Computed values

Cd6TeS5 (space group P1) by r²SCAN -> E_f -0.67 eV atom⁻¹
In2Ge2ScGaTe6 (space group C2) by WC -> near-Fermi-level density of states (DOS, window half-width ≈ 0.4 eV) 0.321 states/eV per atom
AgHgInS3 (space group Cm) by r²SCAN (remark: without LO-TO splitting) -> highest phonon wavenumber at q = 0 (without LO–TO splitting) 326 cm-1
MgZnO2 (space group P4/mmm), +1.5% uniaxial strain along [110] by BEEF-vdW -> calculated energy band gap 1.50 eV; vs expt.: MgZnO2 (alloy, P63mc): band gap = 4.5 eV (film)